Computed values

crystal, symmetry, system, method, remark, result, experimental value
ordered Ba₀.₅Ca₀.₅Mo₂O₄, Amm2, -, r2SCAN+SOC, -, computed energy band gap 0.00 eV, -
Ag₂CdGeSe₄, I4̄, -, HSE06, -, computed energy band gap 1.14 eV, -
Mg2Zn2S3Te, Cmmm, -, PET-OMat-S (machine-learned potential), -, bulk modulus K 69 GPa, -
thortveitite-type scandium digermanate, -, -, PBEsol, -, volume per atom 12.4 Å3/atom, -
BaLaS2F, P4/nmm, -, PET-OMat-S (machine-learned potential), -, volume per atom 26.6 Å3/atom, -
CsKSbH, P3m1, -, PBEsol, -, lowest optical-branch frequency at the BZ center (negative for an imaginary mode) 37.26 cm-1; average high-frequency dielectric constant 5.402; isotropically averaged refractive index n(λ → ∞) 2.324, -
Mn2Fe2PdCo, P2/m, -, PBEsol, doubtful, total magnetic moment per atom 0.08 μB per atom, -
2H-gallium monosulfide, -, "+2.25% uniaxial strain along [0001], other dimensions held", DD-r2SCANH, -, computed minimum direct energy gap 3.301 eV, "unstrained GaS (P63/mmc): smallest direct gap = 2.79 eV (powder, diffuse reflectance)"
ScNb2B6, P6/mmm, -, BEEF-vdW, -, electronic density of states near the Fermi level (within about 0.2 eV) 0.219 states/eV per atom, -
dimagnesium titanate, P3̄m1, -, rigid-ion Morse (force field), -, volume per atom 11.8 Å3/atom, -
K₅LiO₂Po, P4/mmm, -, r2SCAN+D3(BJ)-ATM, -, computed energy band gap 1.29 eV, -
AgZn₂AlSO₃, Cm, -, PBEsol, -, electron effective mass 0.19 m₀, -
PtN2O2, R-3m, at 1 GPa, rVV10, doubtful: it relaxed to a cell whose proportions differ from the given one's by over 8%; without LO-TO splitting, ω_max(Γ) 2415 cm-1, -
ordered Ba₀.₇₅Sr₀.₂₅GaSi, P6̄m2, -2.25% uniaxial strain along [0001], PET-MAD-S 1.6 (machine-learned potential), without LO-TO splitting, ω_max(Γ) 350 cm-1, -
Heusler ZrPd₂Al, Fm3̄m, +3% biaxial strain in the (001) plane, HSE06, -, lowest optical-branch frequency at the BZ center (negative for an imaginary mode) 31.63 cm-1, -
BaSrInAsO₆, F4̄3m, -, QSGW, -, computed minimum direct energy gap 3.200 eV, -
Cr₃Rh, Pm3̄m, -, HSE06, -, lowest optical-branch frequency at the BZ center (negative for an imaginary mode) 172.6 cm-1, -
Ca3Mg3Ag2Au4, Cm, -, PET-OMat-S (machine-learned potential), -, arithmetic mean of the Voigt and Reuss shear moduli 18.86 GPa; Young's modulus (Voigt–Reuss–Hill average) 48.84 GPa; maximum zone-centre vibrational frequency of the computational cell 243.2 cm-1; ΔH_mix relative to CaMgAu₂ (R3̄m) and CaMgAg₂ (R3̄m) -10.03 meV atom⁻¹; Voigt-Reuss-Hill Poisson ratio ν_VRH 0.295; longitudinal wave speed cL in a polycrystal 2.967 km/s, -
In2TaAlB8, P6/mmm, -, MS0, -, formation energy per atom 0.04 eV per atom, -
ordered ZnS₀.₅Se₀.₂₅Te₀.₂₅, I4̄2m, -, PET-MAD-S 1.6 (machine-learned potential), -, elastic tensor component C44 40.84 GPa; Voigt-Reuss-Hill Poisson ratio ν_VRH 0.292; longitudinal wave speed cL in a polycrystal 4.569 km/s; polycrystalline transverse sound velocity 2.475 km/s; Debye temperature ΘD from the average sound velocity 291.4 K, -
ZnIn2SnP4, I-42m, -, r2SCAN, -, lattice parameter a 5.776 Å; unit cell dimension c 11.59 Å; theoretical density 4.618 g cm⁻³; ⟨dNN⟩ 2.451 Å, -
Ti₂TaB₆, P6/mmm, -, PBEsol+DMFT, -, computed energy band gap 0.00 eV, -
AgSeO₄, P1̄, on the lattice of AgSO4, OFR2, -, electronic density of states near the Fermi level (within about 0.4 eV) 0.348 states/eV per atom, -
SrHg3Ga, I4mm, on the lattice of SrZn3Ga, r2SCAN+D3(BJ), -, electronic density of states near the Fermi level (within about 0.2 eV) 0.338 states/eV per atom, -
SbSeS, Cm, -, r2SCAN+D3(BJ), -, electron effective mass 0.28 m₀, -
Ba4Zn2As3P, Cm, -, PET-MAD-S 1.6+D3(BJ) (machine-learned potential), -, bulk modulus K 45 GPa, -
Al₂In₂N₂PAs, Pmm2, -, LDA, -, volume per atom 17.3 Å3/atom, -
tin(II) oxide, Pmn2₁, -, rVV10, -, volume per atom 19.6 Å3/atom, "SnO (P4/nmm): volume = 18.13 Å³/atom (296 K, diffraction)"
Y₂ZrIr₃, P3̄m1, -, PBEsol, without LO-TO splitting, ω_max(Γ) 200 cm-1, -
TiSeTe, F4̄3m, on the lattice of HfSeTe, LAK, -, computed energy band gap 0.00 eV, -
Al2Ge2O7, C2/m, -, r2SCAN, doubtful, hole effective mass (harmonic mean over directions) 1.768 m₀, -
VMoSSe3, P3m1, on the lattice of NbMoSSe3, PBEsol+SOC, -, total magnetic moment per atom 0.15 μB per atom, -